rocksalt magnesium oxide, ε_[111] = +2.25%, uniaxial by rigid-ion Morse (force field) -> volume 10 Å³/atom [experimental value: unstrained MgO (Fm-3m): volume 9.31 Å³/atom (296 K, diffraction)]
MoCoRh₅Ga (Pmmm, #47) by LDA -> volume 13 Å³/atom
RbP₃ (I4/mcm, #140) by HSE -> calculated band gap 1.9 eV
TiMoTe₄ (P6̄m2, #187) by r²SCAN+rVV10 -> formation energy -0.5 eV/atom
Nb2MoRu4Rh (P4/mmm) by r²SCAN -> volume 15 Å³/atom
Na₂CdSnSe₂S₂ (C2, #5) by GGA-PBEsol -> bulk modulus 24 GPa
MgHfPt2 (Fm-3m) by SCAN+rVV10 -> volume 16 Å³/atom
PdTeO₃ (P2₁/m, #11) by PBEsol+DMFT -> largest lasting moment of a d shell in the paramagnet 0.000 μB, largest instantaneous moment of a d shell 0.800 μB
HfAlC₂ (P4/mmm, #123), ε_[001] = +2.4%, uniaxial by MS0 -> volume 11 Å³/atom
TiV3NiZn (I4/mmm) by SevenNet-l3i5 (machine-learned potential) -> highest zone-centre vibration of the computed cell 264.1 cm⁻¹
AgAlS2 (P63/mmc) by mBEEF -> volume 20 Å³/atom [experimental value: AgAlS2 (P3m1): volume 18.14 Å³/atom (diffraction)]
CdGa₄P₄S (R3m, #160) by HSE -> calculated smallest direct gap 2.388 eV, hole mass (harmonic mean over directions) 0.277 m_e
ScSi₂ (scandium disilicide) (Cmcm, #63) by GGA-PBEsol -> volume 16 Å³/atom [experimental value: ScSi2 (P6/mmm): volume 15.02 Å³/atom (diffraction)]
WTiSi₃C₅ (P3m1, #156), -2.4% strain along [112̄0], no Poisson relaxation by GGA-PBEsol (remark: without LO-TO splitting) -> highest zone-center phonon 841 cm-1
Hg6S2SeTe3 (P3m1) by r²SCAN -> volume 31 Å³/atom
In4Se3S (Cm) by rVV10 -> shear modulus (Hill average) 14.43 GPa, Young's modulus (Hill average) 37.06 GPa, Poisson's ratio (Hill average) 0.284
Zr2VFe3 (R-3m), at 4 GPa by r²SCAN (remark: doubtful) -> density of states within about 0.2 eV of the Fermi level 0.745 states/eV per atom, spin polarisation near the Fermi level 25.38 %, largest spin moment on one atom 2.318 μB
Ag₈Al (I4/mmm, #139), ε_biax = +3% in the (110) plane by GGA-PBEsol -> volume 17 Å³/atom
Y₂GeBr₂ (R3̄m, #166) by MS2 (remark: doubtful: the gap is so narrow that the bands may be inverted) -> hole mass (harmonic mean over directions) 0.542 m_e
SrAuCuSi₂ (I4̄m2, #119), ε_[001] = +1.6%, uniaxial by optB88-vdW -> density of states within about 0.2 eV of the Fermi level 0.314 states/eV per atom, energy relative to the unstrained cell 1.555 meV/atom, uniaxial stress, positive in tension 1.736 GPa
LaScPt₂ (Amm2, #38) by HSE -> lowest optical phonon at the zone centre (negative if imaginary) 58.87 cm⁻¹
Pd₃Rh (Pm3̄m, #221) by vdW-DF2 -> volume 17 Å³/atom
MgAgCl₃ (R3̄, #148), under biaxial strain of +4.5% in the (0001) plane, other dimensions fixed by GGA-PBEsol -> calculated smallest direct gap 3.105 eV
AcAgOSe (P4/nmm, #129) by GGA-PBEsol -> calculated smallest direct gap 0.961 eV
InB₄NAs₄ (R3m, #160), ε_biax = +2.4% in the (101̄0) plane by vdW-DF2 -> energy relative to the unstrained cell 13.04 meV/atom, mean in-plane stress, positive in tension 5.416 GPa
Ca₂Co₃Pt (R3̄m, #166) by LDA -> density of states within about 0.2 eV of the Fermi level 1.175 states/eV per atom, spin polarisation near the Fermi level -50.93 %, largest spin moment on one atom 0.819 μB
Ca₂La₄Co₃Ni (Cm, #8) by LDA (remark: doubtful: it includes the strain energy of another functional's geometry) -> energy of mixing from CaLa2Ni2 and CaLa2Co2 in the Cmmm structure -1.222 meV/atom
Cu₂TeI₆ (R3̄, #148) by vdW-DF2 (remark: doubtful) -> hole mass (harmonic mean over directions) 0.607 m_e
CuInSe₂ (copper indium diselenide) (P3m1, #156) by PET-OMAD-S (machine-learned potential) -> volume 24 Å³/atom [experimental value: CuInSe2 (I-42d): volume 24.30 Å³/atom (293 K, diffraction)]
ordered In₀.₅Ga₀.₅S₀.₇₅Se₀.₂₅ (Cm, #8) by HSE06+D3(BJ) (remark: without LO-TO splitting) -> highest zone-center phonon 351 cm-1
C11b Ti₂Pd by LDA (remark: without LO-TO splitting) -> highest zone-center phonon 329 cm-1
MgAg₂PbS₄ (P4̄2m, #111) by GGA-PBEsol (remark: doubtful) -> mean lattice thermal conductivity at 300 K 1.380 W/(m K), lattice thermal conductivity along the c axis at 300 K 1.300 W/(m K), mean lattice thermal conductivity at 300 K with a single isotope of each element 1.384 W/(m K)